Simulation summary

HSE predicts that Sc2MnS4 (Fd-3m) (remark: not the ground state) has a calculated largest spacing between adjacent energy levels near the Fermi level of 1.946 eV, a calculated ε(lowest unoccupied) − ε(highest occupied) of 1.946 eV and a maximum site-projected spin moment of 4.487 μB. Measurements on it find an ordered moment of 5.27 μB (cubic spinel, single crystal, for Mn, 1.38 K, single-crystal neutron diffraction refinement).

r²SCAN predicts that CoPt2Ni (I4/mmm) has a formation energy from the elements of -0.14 eV/atom.

HSE predicts that a neutral Zn vacancy in Mg5ZnGa4 (P4/mmm) (40-atom cell) has a density of electronic states g(E) within roughly 0.4 eV on either side of the Fermi level of 0.316 states/eV per atom.

optB88-vdW gives YMn2Ge2 (I4/mmm) a density of electronic states g(E) within roughly 0.4 eV on either side of the Fermi level of 0.764 states/eV per atom, a spin polarization around the Fermi energy of -17.13 % and a maximum site-projected spin moment of 2.376 μB. Experiment gives it an ordered moment of 2.23 μB (for Mn, 2 K, neutron powder diffraction).